First-principles data

TiTa2W8 (C2/m) by PBEsol -> elastic Debye temperature 333.8 K
rhombohedral Al1 Ca1 Cu2 (R-3m, no. 166) by WC -> density of states within about 0.2 eV of the Fermi level 0.444 states/eV per atom, mean Fermi velocity 7.346 10⁵ m/s
monoclinic Li1 O8 Sb3 (C2/m, no. 12) by SevenNet-0 (machine-learned potential) (remark: without LO-TO splitting) -> highest zone-center phonon frequency 804 cm-1
orthorhombic K1 Na1 O6 Ta2 (Amm2, no. 38), biaxially strained by +3% in the (100) plane by HSE06@PBE -> computed smallest direct gap 4.795 eV
rhombohedral Ba2 Cu1 Pt1 (R3m, no. 160), biaxially strained by -1.5% in the (0001) plane by HSE06 -> density of states within about 0.2 eV of the Fermi level 0.770 states/eV per atom, mean Fermi velocity 3.762 10⁵ m/s, energy relative to the unstrained cell 4.229 meV/atom, mean in-plane stress, positive in tension -1.173 GPa
tetragonal O1 Sb2 Sr4 (I4mm, no. 107) by vdW-DF2 -> formation energy -1.7 eV/atom
tetragonal C4 Mo1 Zr4 (I4/m, no. 87) by PBEsol (remark: without LO-TO splitting) -> highest zone-center phonon frequency 667 cm-1
orthorhombic Al2 Co1 Gd1 (Cmmm, no. 65) by MACE-MPA-0 (machine-learned potential) -> volume 18 Å³/atom
tetragonal Au1 Cu1 Ga2 La1 (I-4m2, no. 119) by PET-OMAD-S (machine-learned potential) -> elastic constant C44 9.86 GPa, Poisson's ratio (Hill average) 0.413, longitudinal speed of sound in a polycrystal 3.434 km/s, transverse speed of sound in a polycrystal 1.324 km/s, elastic Debye temperature 167.1 K
triclinic NaC9H7O7 (P-1, no. 2), -1.5% axial strain in the [001] direction by r2SCAN+D3(BJ) -> volume 10 Å³/atom; vs measured: unstrained NaC9H7O7 (P-1): volume = 10.08 Å³/atom (296 K, diffraction)
MgZrPt4Ga2 (Amm2) by SCAN+rVV10 -> density of states within about 0.2 eV of the Fermi level 0.324 states/eV per atom
Sr5Mn5O13 (P4/m) by r2SCAN+rVV10 (remark: not the ground state; doubtful: it includes the strain energy of another functional's geometry) -> formation energy -2.7 eV/atom
Ti4Co2AgIn4 (P2/m) by v2-sregTM (remark: doubtful: the average over energy may be far from the value at the Fermi level itself, and can even change the other way) -> density of states within about 0.4 eV of the Fermi level 0.709 states/eV per atom
cubic platinum(II,IV) oxide (Pm-3n, no. 223), -1% axial strain in the [001] direction by PBEsol -> energy relative to the unstrained cell 0.849 meV/atom, uniaxial stress, positive in tension -2.064 GPa
tetragonal Ag1 Ba1 Sn6 (P4/mmm, no. 123) by HSEsol -> density of states within about 0.2 eV of the Fermi level 0.356 states/eV per atom
hexagonal C2 Mn1 W1 (P6_3/mmc, no. 194), in the MnWN2 lattice by PBEsol+DMFT -> computed band gap 0.0 eV